FeCo4Zn2Sn (space group P4/mmm)
functional: DFT (r2SCAN)
total magnetic moment per atom: 0.9 μB per atom

orthorhombic copper cadmium germanium sulfide, -0.5% isotropic strain within the (010) plane
functional: hybrid DFT (HSE06)
theoretical minimum direct band gap: 1.812 eV
strain energy: 0.121 meV/atom
mean in-plane stress (negative in compression): -0.664 GPa
measured: unstrained Cu2CdGeS4 (orthorhombic wurtzite-like, Pmn21): band gap = 2.05 eV (quoted from earlier experiment)